[PET-MAD-S 1.6 (machine-learned potential)] TlCsAs2F12 (#2), -2.4% biaxial strain in the (001) plane: V/N = 15.7 Å³ per atom
[MACE-MPA-0+D3(BJ) (machine-learned potential)] CuNbO3 (R3c): V/N = 11.4 Å³ per atom [lab value: CuNbO3 (C2/m): volume = 13.54 Å³/atom (diffraction)]
[r²SCAN] SiH4 (#63): V/N = 7.5 Å³ per atom
[r²SCAN] CdNaSb (#62), +2.4% biaxial strain in the (100) plane: V/N = 27.8 Å³ per atom